First-principles data

compound  space group  system  functional  remark  result  experimental value
Al4PAs2Sb  R3m  Te substituting for Sb, 1 in 4  PBE  -  calculated widest gap near the Fermi level 0.769 eV; calculated gap between filled and empty levels 0.000 eV  -
willemite-II Si3N4  I-43d  neutral Si vacancy, 28-atom cell  HSE06  -  calculated widest gap near the Fermi level 3.056 eV; calculated gap between filled and empty levels 1.453 eV; net spin moment of the cell 4 μB; largest spin moment on one atom 0.526 μB  undoped Si3N4 (amorphous): band gap = 5.0 eV (approximate value)
LiCr3O8  Pnnm  neutral O vacancy (site 1 of 3), 48-atom cell  r2SCAN+rVV10  not the ground state  calculated widest gap near the Fermi level 0.722 eV; calculated gap between filled and empty levels 0.389 eV  -
tetragonal indium gallium aluminum nitride In2GaAlN4  I-4, #82  As_{In} (site 2 of 2), 1/8 substitution  PBEsol  -  calculated widest gap near the Fermi level 0.528 eV; calculated gap between filled and empty levels 0.000 eV  -
ordered Hf0.4Zr0.6S2  -  nanosheet  PBE  -  calculated widest gap near the Fermi level 1.200 eV; calculated gap between filled and empty levels 1.200 eV  -
trigonal ordered In0.25Al0.75N  P3m1, #156  -  HSE06  -  calculated widest gap near the Fermi level 2.618 eV; calculated gap between filled and empty levels 2.618 eV  -
HfZrTi2O8  P2  -  revTPSS  -  calculated widest gap near the Fermi level 3.176 eV; calculated gap between filled and empty levels 3.176 eV  -
Al6P5As  P3m1  -  PBE0  -  calculated widest gap near the Fermi level 2.668 eV; calculated gap between filled and empty levels 2.668 eV  -
Mg4S3Te  Pm  -  PBE0  -  calculated widest gap near the Fermi level 3.605 eV; calculated gap between filled and empty levels 3.605 eV  -
trigonal ordered Ti0.5Zr0.5S2  P3m1, #156  -  HSE03  -  calculated widest gap near the Fermi level 0.782 eV; calculated gap between filled and empty levels 0.782 eV  -
cubic cadmium gallium sulfide  Fd-3m, #227  Sb_{Cd}, dopant: Sb, 12.5%  PBEsol  -  calculated widest gap near the Fermi level 0.555 eV; calculated gap between filled and empty levels 0.000 eV  undoped CdGa2S4 (I-4): band gap = 3.44 eV
Hf2SnSiO8  I-4m2  -  revTPSS  -  calculated widest gap near the Fermi level 3.444 eV; calculated gap between filled and empty levels 3.444 eV  -